Computed values

- NaLiBe2N2 (Aea2): r²SCAN formation energy per atom -0.85 eV atom⁻¹
- PbHf<sub>2</sub>O<sub>5</sub> (Amm2): GGA-PBE formation energy per atom -2.82 eV atom⁻¹
- BaMgP<sub>2</sub>S<sub>6</sub> (P2<sub>1</sub>): GGA-PBE cell volume per atom 24.6 Å^3/atom
- tetragonal WSi<sub>2</sub> (I4/mmm): r²SCAN bulk modulus K 235 GPa [measured: bulk modulus 222 GPa]
- KNaO (Cmcm): r²SCAN+rVV10 formation energy per atom -1.10 eV atom⁻¹
- Y<sub>2</sub>NiMnO<sub>6</sub> (P2<sub>1</sub>/c): r²SCAN net magnetization 0.50 μ_B/atom [measured: saturation moment per atom 0.497 μB (polycrystal, 5 K, magnetization up to 5 T)]
- CsHgSb (P6<sub>3</sub>/mmc): HSEsol cell volume per atom 39.2 Å^3/atom
- HoReB<sub>2</sub> (Pnma): GGA-PBE G 138 GPa, modulus of elasticity in tension 340 GPa
- Na<sub>4</sub>VO<sub>4</sub>Cl (I-4): GGA-PBE cell volume per atom 17.2 Å^3/atom
- Li<sub>2</sub>CrO<sub>3</sub> (C2/m): r²SCAN+U cell volume per atom 8.5 Å^3/atom
- RbCd(CO<sub>3</sub>)F (P-6c2): r²SCAN theoretical energy band gap 3.78 eV [measured: band gap 5.05 eV (powder, 295 K, UV-vis diffuse reflectance)]
- ordered Mg<sub>1.5</sub>Cd<sub>1.5</sub>Bi<sub>2</sub> (P-4m2): r²SCAN cell volume per atom 32.1 Å^3/atom